Simulation summary

HSE06 gives OsInSr$_2$O$_6$ in P2$_1$/c an E$_f$ of -2.03 eV per atom. r2SCAN gives Cu$_6$Sr$_2$As$_5$ in I4/mmm an E$_f$ of -0.47 eV per atom. HSE06 gives thallium indium disulfide-III in P6$_3$/mmc a theoretical E$_g$ of 0.97 eV. As measured, TlInS2 (C2/c) has a band gap of 2.2 eV (indirect). r2SCAN gives the (01-12) surface of alpha-ferric oxide an E$_{vac}$ − E$_{VBM}$ of 5.74 eV. Experimentally, Fe2O3 (hematite (alpha, corundum type), R-3c) has an ionisation energy of 6.6 eV (film, photoelectron spectroscopy). r2SCAN predicts that the (101) surface of Ti$_5$Ba$_2$O$_9$ in P4/mmm has an E$_{surf}$ of 1.24 J/m². r2SCAN predicts that HZO in P2$_1$ has an E$_f$ of -3.75 eV per atom. HSE06 gives ilmenite-type manganese metastannate a theoretical E$_g$ of 2.39 eV. r2SCAN predicts that the (10-10) surface of CdLiSb in P6$_3$mc has an E$_{surf}$ of 0.37 J/m². r2SCAN predicts that Na$_2$BSO$_4$F$_3$ in P-1 has a magnetization M of 0.00 μ_B/atom. r2SCAN gives GaCu$_7$ in Fm-3m a density of 9.06 g/cm3, a ΔE vs. competing phases of 3 meV atom⁻¹, an E$_{coh}$ of 3.82 eV per atom and an electronic DOS g(E$_F$) of 0.25 per eV per atom. AFQMC on cohesion (against r²SCAN) predicts that BaBeSiO4 in Cm has an AFQMC correction to the cohesive energy of -0.05 eV per atom. r²SCAN+rVV10 gives ClOF$_8$As in Pna2$_1$ a modulus of elasticity in shear of 7 GPa and a Young's modulus E of 20 GPa. r2SCAN predicts that RuZnLaSrO$_6$ in P2$_1$ has a magnetization M of 0.00 μ_B/atom. HSE06 predicts that zinc-blende ZnO has a theoretical smallest valence-to-conduction band separation at the same k-point of 2.38 eV and a density of 5.66 g/cm3. Experimentally, it has a band gap of 3.27 eV (zinc blende). Experimentally, ZnO (zincite, P63mc) has a density of 5.68 g/cm³ (specific gravity). PBEsol+DMFT at 600 K, paramagnetic gives NbCoSr$_3$O$_7$ in Aea2 a largest instantaneous local magnetic moment along one axis from DMFT of 3.60 μB, a largest dynamically screened local magnetic moment along a single axis in the paramagnetic phase (DMFT) of 3.53 μB and a gap in the paramagnetic DMFT spectral function of 0.0 eV. GW (G₀W₀@HSE06) gives Ba2Ta2O7 in Cmcm a theoretical E$_g$ of 5.30 eV.